compound, symmetry, case, method, remark, highest zone-center phonon frequency [cm⁻¹], experiment
B1 NaI, -, at 0.5 GPa, PET-OMAD-S (machine-learned potential), without LO-TO splitting, 122, "NaI (Fm-3m): highest zone-centre phonon = 115 cm⁻¹ (film, far-infrared transmission)"
tetragonal IrCuAl₂, No. 123, -, PET-OMAD-S (machine-learned potential), without LO-TO splitting, 393, -
tetragonal ZrTi₂TaN₄, No. 99, -, MACE-MPA-0 (machine-learned potential), without LO-TO splitting, 590, -
CaC2-I, I4/mmm, -, DFT-PBEsol, without LO-TO splitting, 1876, highest zone-centre phonon = 1858 cm⁻¹ (Raman)
trigonal PbGaSiH, No. 156, -, PET-OMat-S (machine-learned potential), doubtful: it relaxed to a cell whose proportions differ from the given one's by over 8%; without LO-TO splitting, 1227, -
B2 RhAl, Pm-3m, at 6 GPa, DFT-r2SCAN, without LO-TO splitting, 310, -
trigonal Al₃AsSb₂, No. 156, -3% uniaxial strain along [0001], DFT-PBEsol, without LO-TO splitting, 364, -
zinc-blende BAs, -, at 12 GPa, PET-OMAD-S (machine-learned potential), without LO-TO splitting, 745, "BAs (zinc blende, F-43m) at ambient pressure: highest zone-centre phonon = 698 cm⁻¹ (single crystal, 294 K, Raman spectroscopy)"
trigonal ordered InAs₀.₇₅Sb₀.₂₅, No. 156, -, PET-OMAD-S (machine-learned potential), without LO-TO splitting, 210, -
cubic ReO₃, -, at 10 GPa, SevenNet-0 (machine-learned potential), without LO-TO splitting, 671, -
antifluorite Rb₂Te, No. 225, -, DFT-PBEsol, without LO-TO splitting, 83, -
trigonal TiNbC, No. 156, -, PET-OMAD-S (machine-learned potential), without LO-TO splitting, 630, -
RhPtNiAl3, P4mm, -, DFT-r2SCAN, without LO-TO splitting, 376, -
Hf2CuAl, Fm-3m, -, DFT-PBEsol, without LO-TO splitting, 305, -
tetragonal CdIrSi₃, No. 107, -, PET-MAD-S 1.6 (machine-learned potential), without LO-TO splitting, 449, -
hexagonal WC, P-6m2, -, CHGNet 0.3.0 (machine-learned potential), without LO-TO splitting, 415, -
CdZnS2, P-4m2, -1.2% biaxial strain in the (001) plane, PBE+D3(BJ), without LO-TO splitting, 313, -
alpha-NaFeO2-type KBiS₂, -, -, PET-OMAD-S (machine-learned potential), without LO-TO splitting, 246, -
white tin (Sn), -, at 1 GPa, GFN1-xTB (tight binding), without LO-TO splitting, 211, "Sn (β-Sn, I41/amd) at ambient pressure: highest zone-centre phonon = 132.5 cm⁻¹ (Γ5 mode, neutron scattering)"
B20 CoSi, P213, at 4.5 GPa, DFT-PBEsol, without LO-TO splitting, 454, "CoSi (P213) at ambient pressure: highest zone-centre phonon = 420 cm⁻¹ (single crystal, infrared reflectivity)"
MgGeO₃ ilmenite, -, at 12 GPa, PET-OMAD-S (machine-learned potential), without LO-TO splitting, 746, "MgGeO3 (R-3) at ambient pressure: highest zone-centre phonon = 722 cm⁻¹ (powder, Raman and infrared spectroscopy)"
zinc-blende BP, No. 216, -, DFT-PBEsol, without LO-TO splitting, 810, "highest zone-centre phonon = 794 cm⁻¹ (zinc blende, 300 K, Raman scattering)"
tetragonal CaRu₂Ge₂, No. 139, -, PET-OMAD-S (machine-learned potential), without LO-TO splitting, 283, -
TiTaCN, P4/mmm, -, DFT-PBEsol, without LO-TO splitting, 632, -
orthorhombic GaAl₂P₃, No. 44, -, DFT-PBEsol, without LO-TO splitting, 440, -
trigonal AgCuIn₂, No. 164, -, DFT-PBEsol, without LO-TO splitting, 203, -
trigonal PbGaSnH, No. 156, -, MACE-MPA-0 (machine-learned potential), without LO-TO splitting, 1265, -
cubic TiWMoNi, No. 216, -, DFT-PBEsol, without LO-TO splitting, 255, -
cubic TiNi₂Pt, No. 225, -, DFT-PBEsol, without LO-TO splitting, 209, -
tetragonal Ta₃HfC₄, No. 123, -, PET-OMat-S (machine-learned potential), without LO-TO splitting, 622, -
YNiSb, F-43m, at 1 GPa, DFT-PBEsol, without LO-TO splitting, 206, -
L12 TiPd₃, -, on the lattice of TiZn3, DFT-r2SCAN, without LO-TO splitting, 221, -